DFT results

compound  symmetry  system  method  result  observed
tetragonal Al3GaN4  P-4m2, no. 115  (001) biaxial strain, ε = -3.6%  DFT-PBEsol  calculated minimum direct energy gap 3.392 eV  Al0.75Ga0.25N (alloy, wurtzite, P63mc): band gap = 5.25 eV (film, 300 K, deep-UV photoluminescence)
antifluorite Li2Te  -  (001) biaxial strain, ε = -0.5%  LC-ωPBE  calculated minimum direct energy gap 8.675 eV; energy difference ΔE with respect to the unstrained lattice 0.356 meV/atom; average in-plane stress (tensile positive) -0.205 GPa  -